Simulation summary

When MoSi2-type TaNi2 is calculated with PW91, the DOS within ~0.2 eV of EF is 0.453 states/eV per atom and the average Fermi velocity is 4.085 10⁵ m/s.
When η2-AlCu [C2/m] (+2% biaxial strain parallel to (001)) is calculated with GGA-PBEsol, the DOS within ~0.2 eV of EF is 0.208 states/eV per atom, the energy difference ΔE with respect to the unstrained lattice is 7.275 meV atom⁻¹ and the mean in-plane stress (negative in compression) is 4.399 GPa.
When Li [Im-3m] is calculated with r²SCAN, the DOS within ~0.2 eV of EF is 0.447 states/eV per atom, the average Fermi velocity is 9.120 10⁵ m/s, the free-carrier plasma energy averaged over all directions is 6.894 eV and the orientationally averaged ρλ figure of merit is 9.685 10⁻¹⁶ Ω m². As measured, it has a plasma energy of 6.4 eV (Drude fit to optical data).
When Au2In [P63/mmc] is calculated with optB88-vdW, the DOS within ~0.2 eV of EF is 0.302 states/eV per atom.
When PbRuO3 [I4/mcm] is calculated with WC, the DOS within ~0.2 eV of EF is 0.641 states/eV per atom, the spin polarization P close to the Fermi level is -33.87 % and the maximum local spin moment is 0.829 Bohr magnetons.
When cubic zirconium carbide is calculated with GGA-PBEsol, the DOS within ~0.2 eV of EF is 0.153 states/eV per atom, the average Fermi velocity is 5.637 10⁵ m/s, the GH is 172.9 GPa, the aggregate Young's modulus Y (VRH) is 417.4 GPa, the elastic stiffness c11 is 504.5 GPa and the elastic stiffness c12 is 104.0 GPa. In experiments on it, the shear modulus is 170 GPa (cubic, 293 K, polycrystal average from single-crystal data), the Young's modulus is 407 GPa (single crystal), the C11 is 472 GPa (rock salt, single crystal) and the C12 is 100 GPa (roughly, at room temperature, from phonon dispersion curves).
When IrPt2NiSi4 [Pm] is calculated with r²SCAN, the DOS within ~0.2 eV of EF is 0.241 states/eV per atom.
When ZrPb3C4 [Pm] (at 3 GPa) is calculated with GGA-PBEsol, the DOS within ~0.2 eV of EF is 0.265 states/eV per atom.